DFT results

compound, space group, system, measured, theory, remark, result
CuAg3Si2Se6, P1, at 6 gigapascals, -, DFT (r2SCAN), -, calculated band gap Eg 0.8 eV
ZrTeS4, P2/m, -, -, r²SCAN+D3(BJ), -, average volume per atom 24 Å³ per atom
YAgCuPb, F-43m, -, -, vdW-DF3-opt1, -, density of states N(E) averaged over approximately EF ± 0.2 eV 0.336 states/eV per atom; average electron speed at the Fermi level 8.544 10⁵ m/s; modulus of rigidity (Hill average) 18.19 GPa; VRH Young's modulus 50.79 GPa; elastic stiffness constant C11 89.70 GPa; elastic stiffness constant C12 76.96 GPa
CdAl2C, P6_3/mmc, in the GaAl2C lattice, -, DFT (PBEsol), -, density of states N(E) averaged over approximately EF ± 0.2 eV 0.313 states/eV per atom
MgB2GeO6, R-3, [1-100]–[0001] shear strain: +1.5%, -, MACE-MPA-0 (machine-learned potential), -, total energy per atom referenced to zero strain 0.446 meV/atom; shear stress 1.054 GPa
Co2AgAl4, R-3m, ferromagnetic, -, DFT (r2SCAN), -, density of states N(E) averaged over approximately EF ± 0.4 eV 0.454 states/eV per atom; near-EF spin polarization -30.73 %; largest on-site spin moment 0.974 μ_B
HfTa2Ir3Zn6, Cmm2, -, -, DFT (r2SCAN), -, "ρ_calc 13.74 g/cc; average nearest-neighbor distance 2.627 Å; a-axis length 4.268 Å; b-axis lattice constant 12.84 Å; unit cell dimension c 6.658 Å; ⟨dNN⟩ (Ir site, 13-fold coordination) 2.819 Å"
AgCuHgSnTe4, I-4, uniaxial strain ∥ [100]: -3%, -, DFT (r2SCAN), -, average volume per atom 32 Å³ per atom
Ca2Pd4As3Sb, P-4m2, -, -, DFT (PBEsol), -, wavenumber of the lowest-lying optical phonon at the Brillouin zone centre (negative if imaginary) 50.09 1/cm
wurtzite zinc monosulfide, -, [1-100]–[11-20] shear strain: +2.4%, unstrained ZnS (P63mc): electron mass 0.28 m_e (experimental value quoted from Madelung's 1992 compilation), TASK, -, electron band mass 0.24 m₀
BaCuZn2, R3m, -, -, MACE-MPA-0 (machine-learned potential), without LO-TO splitting, highest phonon wavenumber at q = 0 (without LO–TO splitting) 169 1/cm
Rh4CoSi2, R-3m, spins parallel, -, DFT (r2SCAN), -, largest on-site spin moment 2.142 μ_B
Y4BSeS2, P2/m, -, -, DFT (PBEsol), -, average volume per atom 21 Å³ per atom
Pt4NiAl2Ru3, Amm2, on the lattice of Pt4NiAl2Co3, -, hybrid DFT (HSE06), -, density of states N(E) averaged over approximately EF ± 0.2 eV 0.657 states/eV per atom
Nb3B4, Immm, +1% biaxial strain in the (100) plane, unstrained Nb3B4 (Immm): volume 10.97 Å³/atom (diffraction), HSE12s, -, average volume per atom 10 Å³ per atom
BaZrIrAl, F-43m, -, -, DFT (r2SCAN), doubtful, E_form 0.0 eV/atom
Hf4CoNi3Ge4, I-42m, +1% (001) biaxial strain, -, DFT (r2SCAN), -, density of states N(E) averaged over approximately EF ± 0.4 eV 0.600 states/eV per atom; total energy per atom referenced to zero strain 2.345 meV/atom; direction-averaged in-plane stress σip (positive for tension) 2.561 GPa
La2YBiO4Te2, Amm2, -, -, DFT (PBEsol), -, "ρ_calc 7.287 g/cc; average nearest-neighbor distance 2.511 Å; a-axis length 5.677 Å; b-axis lattice constant 5.678 Å; unit cell dimension c 12.65 Å; ⟨dNN⟩ (Y site, 4-fold coordination) 2.241 Å"
Ag3BiSe4, I-42m, -, -, SCAN+rVV10, doubtful: it includes the strain energy of another functional's geometry, E_form 0.0 eV/atom
InAl4As4Sb, R3m, +0.5% biaxial strain in the (0001) plane, -, GFN1-xTB (tight binding), -, average volume per atom 23 Å³ per atom
NaYSn2O6, P4/mmm, -, -, SevenNet-l3i5+D3(BJ) (machine-learned potential), -, wavenumber of the lowest-lying optical phonon at the Brillouin zone centre (negative if imaginary) -117.8 1/cm
Ru8Si, I4/mmm, +2.4% uniaxial strain along [110], -, DFT (LDA), -, density of states N(E) averaged over approximately EF ± 0.2 eV 0.958 states/eV per atom
Co4PdCu, P-6, uniaxial strain ∥ [11-20]: +0.8%, -, PBEsol+DMFT, -, largest lasting magnetic moment of any d shell in the paramagnetic regime 1.172 μ_B; maximum equal-time d-shell moment 1.714 μ_B; quasiparticle mass enhancement 1/Z 3.042
Cu2CaGeS2Se2, C2, -, -, TASK, doubtful, hole effective mass (harmonic mean over directions) 0.946 m₀